Computed values

At the r²SCAN, of the electrons alone, at long wavelengths level, CdMoTeO6 (P-421m) shows a birefringence magnitude of 0.230 and an optical index n of 2.113. When it is measured, the size of the birefringence is 0.2219 (at 1546.7 nm, optically negative, ordinary less extraordinary index).
At the DFT (PBEsol) level, rock-salt YP (Fm-3m) shows a square-wire resistivity ρ (w = 8 nm, T = 300 K) of 66.7 μΩ-cm.